LiMnRuCl6 in P312 was studied in r2SCAN+U+rVV10, where its maximum on-site magnetic moment equals 4.47 μ_B, its μ_0M_s equals 0.00 T and its energy of the lowest non-ferromagnetic order relative to the ferromagnetic state equals -11.7 meV per magnetic atom. Mn4PN5 in C222, no. 21 was studied in r²SCAN, where its maximum on-site magnetic moment equals 3.53 μ_B, its μ_0M_s equals 0.00 T, its Fermi-level spin polarization magnitude equals 0.0 % and its energy of the lowest non-ferromagnetic order relative to the ferromagnetic state equals -314 meV per magnetic atom. Within r²SCAN, CoMnO3(OH) in P21/m is found to have a maximum on-site magnetic moment of 2.39 μ_B, a μ_0M_s of 0.00 T and an energy of the lowest non-ferromagnetic order relative to the ferromagnetic state of -10 meV per magnetic atom. Measurements on CuFeCr4S8 (F-43m) find an ordered moment of 3.06 μB (powder, for Fe, neutron diffraction). Measurements on Fe0.5Cu0.5Cr2S4 (alloy, F-43m) find a saturation moment per atom of 0.4571 μB (4 K, SQUID magnetometry). CuFeCr4S8 in F-43m was studied in r²SCAN, where its maximum on-site magnetic moment equals 3.47 μ_B, its μ_0M_s equals 0.34 T and its energy of the lowest non-ferromagnetic order relative to the ferromagnetic state equals -122 meV per magnetic atom.